1. CrHfCN (Cm), neutral C vacancy, 32-atom cell: HSEsol (remark: doubtful: the moment doesn't fit the electron count, so bands are partly filled on this k-mesh) computed highest occupied to lowest unoccupied eigenvalue gap 0.000 eV, total spin moment ms of the cell 1 μB, largest single-site spin moment (m_max) 3.104 μB
2. RuOs₂Pd₄ (C2/m): GGA-PBEsol cell volume per atom 14.2 Å³/atom
3. marcasite-type OsTe₂(010) surface, 16.0 Å film: GGA-PBEsol E_vac − EF 4.74 eV
4. CaIn2Ir4Sn4, (001) film, about 14 Å thick (on the ordered crystal's own axes), with Ga for the outermost Sn: HSE06 computed band-gap energy 0.00 eV
5. Sr₂Cu₂HfSe₅(010) surface (C2/m), 8.0 Å film: r²SCAN surface formation energy 0.52 J m-2
6. Mo₂NiAl₉ (P1), neutral Mo antisite on the Al site (site 5 of 5), 36-atom cell: r²SCAN+rVV10 DOS near EF (about ±0.4 eV) 0.452 states/eV per atom
7. Hf2TiSiO8 (I-4m2), Al substituting for Si, 1 in 4: r²SCAN total spin moment ms of the cell 0.997 μB, largest single-site spin moment (m_max) 0.143 μB
8. Hf₄RhIn (P4/mmm): MVS DOS near EF (about ±0.2 eV) 0.544 states/eV per atom
9. In₄Ga₃P₃Sb₄ (P1), Al on the In site (site 2 of 4), 1 in 8: r²SCAN substitutional energy -0.24 eV
10. YTaAl(100) surface (P4/nmm), 8.1 Å film: r²SCAN DOS near EF (about ±0.2 eV) 0.974 states/eV per atom
11. PtNi₂(100) surface (C2/m), 3.9 Å film: GGA-PBEsol E_vac − EF 4.89 eV
12. NaLiS (P4/nmm): r²SCAN+rVV10 computed maximum bandgap in the neighbourhood of the Fermi energy 3.890 eV, computed highest occupied to lowest unoccupied eigenvalue gap 3.890 eV
13. Cs₂MgBr₃Cl (Immm): GGA-PBEsol mean high-frequency relative permittivity 3.031, static refractive index n(0) averaged over directions 1.741
14. Ba₅V₅O₁₄ (P-3m1), Lu on the Ba site (9-fold site), 1 in 5: MS0 DOS near EF (about ±0.4 eV) 0.343 states/eV per atom, spin polarisation of the electronic states near the Fermi level 65.67 %, total spin moment ms of the cell 6.774 μB, largest single-site spin moment (m_max) 2.242 μB
15. Ga₃AlNAs₃ (Pm), neutral vacant Ga site (site 2 of 3), 32-atom cell: GGA-PBEsol (remark: doubtful) total spin moment ms of the cell 0.248 μB, largest single-site spin moment (m_max) 0.035 μB
16. Ta₇Mo (P4/mmm), Hf on the Mo site, 1 in 4: GGA-PBEsol substitutional energy 0.56 eV
17. V4MoAl (P4/mmm), Zn substituting for Al, 1 in 4: PET-OMAD-S (machine-learned potential) substitutional energy 0.46 eV
18. Ti₄Mo(100) surface (I4/m), 10.7 Å film: GGA-PBEsol E_vac − EF 3.81 eV
19. Cu2Sb-type MnAlGe (P4/nmm), Si on the Mn site, 25% Si: PBEsol+DMFT largest local d moment surviving at long times in the paramagnet 1.314 μB, highest instantaneous on-site magnetic moment of the d electrons 2.224 μB
20. Ti₅ZnAl₂ (C2/m), Sn on the Al site, 1 in 8: GGA-PBEsol (remark: doubtful: it relaxed to a cell whose proportions differ from the given one's by over 8%) substitutional energy 0.15 eV
21. TaNb₂Ge₂(100) surface (P4/mbm), 6.8 Å film: PET-MAD-S 1.6 (machine-learned potential) surface formation energy 2.34 J m-2
22. LaCO(010) surface (C2/m), 7.9 Å film: r²SCAN E_vac − E_VBM 4.72 eV
23. Pd₂B (Pnnm), Zn on the Pd site, 1 in 16: optB88-vdW (remark: doubtful: it includes the strain energy of another functional's geometry) substitutional energy 1.00 eV
24. In₃Te(11-20) surface (R-3m), 8.2 Å film: r²SCAN DOS near EF (about ±0.2 eV) 0.361 states/eV per atom
25. ordered Ga₀.₆Al₀.₄P₀.₆Sb₀.₄ (R3m): LDA computed band-gap energy 0.00 eV
26. Rh6B2Sn3Bi2 (P-62m), Ag substituting for Rh, 1 in 12: r²SCAN substitutional energy 1.84 eV
27. Rb2VF2Br4 (I4/mmm), (100) surface, 11.2 Å film: GGA-PBEsol E_vac − E_VBM 5.64 eV
28. CePd₂Al₃ (P6/mmm): rMS-RPBEl DOS near EF (about ±0.4 eV) 1.075 states/eV per atom, spin polarisation of the electronic states near the Fermi level 50.76 %, largest single-site spin moment (m_max) 0.650 μB; vs measured: ordered moment = 0.38 μB (for Ce, neutron diffraction)
29. TiPdAu(110) surface (I4mm), 9.4 Å film: r²SCAN+SOC DOS near EF (about ±0.2 eV) 0.656 states/eV per atom
30. Sr4Ni3PdSe8 (C2/m): r²SCAN cell volume per atom 25.0 Å³/atom
31. Ag₂Cr₂O₇ (P-1): PBEsol+DMFT largest local d moment surviving at long times in the paramagnet 0.031 μB, highest instantaneous on-site magnetic moment of the d electrons 1.706 μB
32. CaCu₄Si₃ (P4/mmm), Sb on the Si site (5-fold site), 1 in 12: HSE06 substitutional energy -0.29 eV